Computed values

Compound, Space group, System, Method, Result, measured
GdO, "P6_3/mmc, no. 194", (20-21)-oriented surface, r²SCAN+rVV10, vacuum work function 3.26 eV, -
Hf2Sb, Pnnm, (100) surface, r2SCAN, vacuum work function 4.20 eV, -
KGeTaO5, "Pna2_1, no. 33", -, r2SCAN, average volume per atom 15.5 Å³ per atom, volume = 15.31 Å³/atom (diffraction)
MgGeO3, "C2/m, no. 12", -, PBEsol, heat of formation -2.19 eV atom⁻¹, MgGeO3 (phase not stated): formation enthalpy = -1208.3 kJ/mol (298 K)
CsIr2B2, "I4/mmm, no. 139", (001)-oriented surface, r2SCAN, E_surf 0.30 J/m2, -
CsGa3Th3Te3, "C2/m, no. 12", -, r²SCAN+rVV10, shear modulus 24 GPa; Young's modulus 59 GPa, -
K3NaMgCl6, "R-3c, no. 167", -, r²SCAN+rVV10, shear modulus 14 GPa; Young's modulus 36 GPa, -
W6TeBr3Cl7, R32, (11-20) surface, r²SCAN+rVV10, E_surf 0.32 J/m2, -